Calculated properties

| Crystal | Symmetry | expt. | Theory | Remark | Result |
|---|---|---|---|---|---|
| Mn4Te3Se | P-6m2 | - | r2SCAN | - | number of electrons in occupied 4p states per Se atom 5.0; occupied Se 4p band centre relative to the VBM -3.62 eV |
| Pd6PtAg | Fm-3m | - | r2SCAN | - | Pd 4d partial density of states at the Fermi level per eV per Pd atom 1.39; Pt 5d partial density of states at the Fermi level per eV per Pt atom 1.79; Ag 4d partial density of states at the Fermi level per eV per Ag atom 0.15 |
| C18H14BrN3O2S | P-1 | - | r²SCAN+rVV10 | - | electron density-of-states effective mass 6.8 m0; conduction band effective density of states Nc at 300 K 4.5e+20 cm⁻³; ΔE to next CB 0.01 eV; hole effective mass 6.0 m0; density-of-states mass md* for holes 7.1 m0; NV (300 K) 4.7e+20 cm⁻³ |
| Ca2Ag3Au4 | Fmmm | - | r2SCAN | - | Ca 3d partial density of states at the Fermi level per eV per Ca atom 0.29; Ag 4d partial density of states at the Fermi level per eV per Ag atom 0.046; Au 5d partial density of states at the Fermi level per eV per Au atom 0.046 |
| Ba3Nb2O5S2 | I4/mmm | - | r2SCAN | - | 11 component of the elastic stiffness tensor in Voigt notation 226 GPa; 12 component of the elastic stiffness tensor in Voigt notation 105 GPa; 13 component of the elastic stiffness tensor in Voigt notation 36.5 GPa; 33 component of the elastic stiffness tensor in Voigt notation 147 GPa; 44 component of the elastic stiffness tensor in Voigt notation 38.5 GPa; 66 component of the elastic stiffness tensor in Voigt notation 102 GPa |
| BaMg4In | Cmcm | - | r2SCAN | - | hyperbolic bandwidth 0.00 eV; average imaginary part of the interband relative permittivity (800–2500 nm) 34 |
| MgTi2Ir2CuGa2 | P-4m2 | - | r2SCAN | - | electronic density of states N(EF) with SO coupling 0.57 per eV per atom |
| Ba3Ga2Si4 | C2/m | - | r2SCAN | - | electric field gradient Vzz at Ga -0.70 ×10²¹ V/m²; asymmetry parameter of the electric field gradient at Ga 0.96; abs(CQ) for Ga 2.90 MHz; highest nuclear quadrupole resonance frequency of gallium 1.66 MHz |
| LaYBiO2 | I4mm | - | r2SCAN | - | Y–O nearest-neighbor distance 2.25 angstrom; La–O nearest-neighbor distance 2.36 angstrom; Y–Bi nearest-neighbor distance 3.60 angstrom |
| BaGaAs2 | C2/c | - | r²SCAN+rVV10 | - | E above hull 96 meV atom⁻¹; crystal binding energy relative to isolated atoms 3.66 eV/atom; volumetric mass density 5.37 g cm⁻³ |
| Rh5Ga2P | Pbam | - | r2SCAN | - | V/N 13.5 Å3/atom |
| Pt2AlSi | P21/m | - | r2SCAN | - | Pt 5d partial density of states at the Fermi level per eV per Pt atom 0.18; Al 3p partial density of states at the Fermi level per eV per Al atom 0.27; Si 3p partial density of states at the Fermi level per eV per Si atom 0.37 |
| Mg2Sb | P4/nmm | - | r2SCAN | - | number of electrons in occupied 5s states per Sb atom 1.8; EF-referenced center of mass of the occupied Sb 5s partial DOS -10.40 eV; number of electrons in occupied 5p states per Sb atom 4.7; EF-referenced center of mass of the occupied Sb 5p partial DOS -3.73 eV |
| TbScO3 | Pnma | TbScO3 (Pnma): band gap 5.61 eV (film, ellipsometry) | HSE06 | 4f levels left out | calculated direct band gap 6.34 eV |
| KBaUO4 | I4mm | - | r²SCAN+U | - | CBM effective mass 2.90 m0 |
| Mg2AuZn | P2_1/m | - | r2SCAN | - | number of electrons in occupied 5d states per Au atom 9.8; EF-referenced center of mass of the occupied Au 5d partial DOS -5.25 eV; number of electrons in occupied 3d states per Zn atom 10; EF-referenced center of mass of the occupied Zn 3d partial DOS -7.71 eV |
| La3MnGaS7 | P6_3 | - | r²SCAN shifted to the HSE06 gap | - | lowest photon energy with direct absorption coefficient α_dir ≥ 1 μm⁻¹ 3.14 eV; calculated E_onset − Eg 0.10 eV; lowest photon energy with direct absorption coefficient α_dir ≥ 10 μm⁻¹ 3.46 eV; α_dir(589 nm) 0.00 per μm; photovoltaic efficiency limit of a 0.5 μm film from direct optical transitions 3.0 % |
| MgNiO2 | I4_1/amd | - | r²SCAN+U | - | electron effective mass in the ab plane 1.6 m0; me* along c 14 m0 |
| Ba3Bi(BO3)3 | R-3 | - | r²SCAN shifted to the HSE06 gap | - | lowest photon energy with direct absorption coefficient α_dir ≥ 1 μm⁻¹ 4.65 eV; calculated E_onset − Eg 0.02 eV; lowest photon energy with direct absorption coefficient α_dir ≥ 10 μm⁻¹ 4.68 eV; α_dir(589 nm) 0.00 per μm; photovoltaic efficiency limit of a 0.5 μm film from direct optical transitions 0.0 % |
| Rh3PdAl4 | P4/mmm | - | r2SCAN | - | Bader partial charge averaged over Rh sites -2.15 e; Bader partial charge averaged over Pd sites -1.65 e; Bader partial charge averaged over Al sites 2.02 e |
| LuWO4Cl | C2/m | - | r²SCAN with spin–orbit coupling | - | VB spin splitting 0.00 meV; valence-band linear Rashba/Dresselhaus spin-splitting coefficient 0.00 eV Å; energy separation of the spin-split conduction bands 0.00 meV; k-linear conduction-band spin-splitting coefficient 0.00 eV Å |
| MgFeGeO4 | Imma | - | r²SCAN+U shifted to the HSE06 gap | - | calculated E_onset − Eg 1.09 eV; lowest photon energy with direct absorption coefficient α_dir ≥ 10 μm⁻¹ 4.84 eV; α_dir(589 nm) 0.00 per μm; photovoltaic efficiency limit of a 0.5 μm film from direct optical transitions 1.7 % |
| barium hypomanganate (Ba3Mn2O8) | R-3m | - | r²SCAN+U | - | electric field gradient Vzz at Mn 0.67 ×10²¹ V/m²; asymmetry parameter of the electric field gradient at Mn 0.00; abs(CQ) for Mn 5.36 MHz; highest nuclear quadrupole resonance frequency of manganese 1.61 MHz |
| Zr6TiGa2 | P-62m | - | r2SCAN | - | number of electrons in occupied 4d states per Zr atom 3.0; EF-referenced center of mass of the occupied Zr 4d partial DOS -1.29 eV; number of electrons in occupied 3d states per Ti atom 3.0; EF-referenced center of mass of the occupied Ti 3d partial DOS -1.06 eV; number of electrons in occupied 4s states per Ga atom 1.2; EF-referenced center of mass of the occupied Ga 4s partial DOS -6.38 eV |
| ThSiS | I4/mmm | - | r2SCAN | - | average imaginary part of the interband relative permittivity (800–2500 nm) 6.8 |
| Na6CrCl8 | I4/mmm | - | HSE06 | - | calculated energy gap 3.15 eV |
| BaBi2Sb | P4/mmm | - | r²SCAN+rVV10 | - | mean Bader atomic volume of barium 25.8 Å^3; mean Bader atomic volume of bismuth 34.3 Å^3; mean Bader atomic volume of antimony 35.1 Å^3 |
| LiSiF5 | C2/c | - | r2SCAN | - | hole eff. mass (b direction) 15 m0; effective hole mass along a direction tilted 15° from the normal to the b–c plane 16 m0; effective hole mass along a direction tilted 15° from the c axis 40 m0 |
| RbHgI | P4/nmm | - | HSE06 | - | calculated direct band gap 2.75 eV; calculated band gap with SOC 1.76 eV; calculated min. direct gap (incl. SOC) 2.68 eV |
| LiBa2B5O10 | P21/m | - | r2SCAN | - | calculated energy gap 5.52 eV |
| Zr3PN | Cmcm | - | r2SCAN | - | elastic shear modulus 106 GPa; elastic modulus 266 GPa; Poisson's coefficient ν 0.25; volumetric mass density 6.59 g cm⁻³; bulk modulus B 178 GPa; AU 0.30 |
| cesium hexaiodotellurate(IV) (Cs2TeI6) | Fm-3m | density 4.7 g/cm³ (cubic) | r²SCAN+rVV10 | - | E above hull 0.0 meV atom⁻¹; crystal binding energy relative to isolated atoms 2.37 eV/atom; volumetric mass density 4.81 g cm⁻³; ΔHf (incl. SOC) -0.941 eV/atom |